First-principles data

* orthorhombic NdTe3 (Cmcm, no. 63): r²SCAN+rVV10 volume per atom 31.5 Å³ per atom [measured: NdTe3 (Ama2): volume 30.64 Å³/atom (diffraction)]
* NbTeBr3 (P-1): r²SCAN+rVV10 calculated density 4.90 g/cm^3, decomposition energy ΔEd (compound minus competing phases) 61 meV/atom, cohesive energy 3.59 eV per atom
* quartz-type GaPO4: G0W0 with the Bethe-Salpeter equation (from r²SCAN) lowest zero-momentum exciton energy EX (G0W0/BSE) 7.46 eV, calculated exciton binding energy included in the optical gap 0.98 eV
* orthorhombic ThMoB4 (Cmmm, no. 65): DFT-r2SCAN E_f -0.60 eV per atom
* orthorhombic Th4Ni4Si7 (Cmcm, no. 63): DFT-r2SCAN volume per atom 17.8 Å³ per atom
* monoclinic GaSeBr (P21/c, no. 14): r²SCAN+rVV10 calculated density 4.58 g/cm^3, decomposition energy ΔEd (compound minus competing phases) 6 meV/atom, cohesive energy 3.23 eV per atom [measured: GaSeBr (phase not stated): density 3.96 g/cm³]
* CsInSn2Te6 (P1): HSEsol calculated bandgap 0.99 eV
* orthorhombic CsCuWSe4 (Pma2, no. 28): r²SCAN+rVV10 calculated density 4.90 g/cm^3, decomposition energy ΔEd (compound minus competing phases) 79 meV/atom, cohesive energy 4.09 eV per atom
* LaLuSe3 (Cmcm): DFT-HSE06 calculated bandgap 1.16 eV
* monoclinic K2MnO4 (C2/m, no. 12): r²SCAN+U (remark: the magnetic order is undecided) net magnetic moment μ 0.14 μB/atom
* orthorhombic RbCaAlF6 (Imma, no. 74): DFT-r2SCAN E_f -3.83 eV per atom
* Cs3Ca2Br7 (I4/mmm): r²SCAN+rVV10 volume per atom 38.5 Å³ per atom
* monoclinic CsPdPtSe3 (C2/m, no. 12): DFT-HSE06 calculated bandgap 1.82 eV
* orthorhombic Mn2(CO3)(SeO3) (Pmn21, no. 31): r²SCAN+U calculated Eg^dir 4.33 eV
* cubic TmPt2In (Fm-3m, no. 225): DFT-PBE (remark: 4f levels left out) calculated bandgap 0.00 eV
* orthorhombic K2NiAs2 (Immm, no. 71): DFT-PBE volume per atom 27.5 Å³ per atom [measured: K2NiAs2 (Cmcm): volume 26.32 Å³/atom (diffraction)]
* FeCoNi (Imm2): DFT-r2SCAN calculated density 8.70 g/cm^3, decomposition energy ΔEd (compound minus competing phases) 147 meV/atom, cohesive energy 4.69 eV per atom, DOS at the Fermi level 0.75 per eV per atom
* SrI2 (Pnma): r²SCAN+rVV10 calculated density 4.95 g/cm^3, decomposition energy ΔEd (compound minus competing phases) 20 meV/atom, cohesive energy 3.54 eV per atom [measured: SrI2 (Pbca): density 4.42 g/cm³, cohesive energy 234.3 kcal/mol (298 K)]
* NaHSe (Ama2): DFT-HSE06 calculated bandgap 3.32 eV
* CuBO2 (R-3m): r²SCAN+rVV10 E_f -1.18 eV per atom
* GdPtHg (P-62m): DFT-r2SCAN E_f -0.90 eV per atom
* rhombohedral HgSe (R-3c, no. 167): r²SCAN+rVV10 volume per atom 37.2 Å³ per atom [measured: HgSe (F-43m): volume 28.15 Å³/atom (diffraction)]
* NaLaTi2O6 (R32): DFT-HSE06 calculated bandgap 3.63 eV
* tetragonal NiPd2Hg (P4/mmm, no. 123): DFT-r2SCAN volume per atom 15.2 Å³ per atom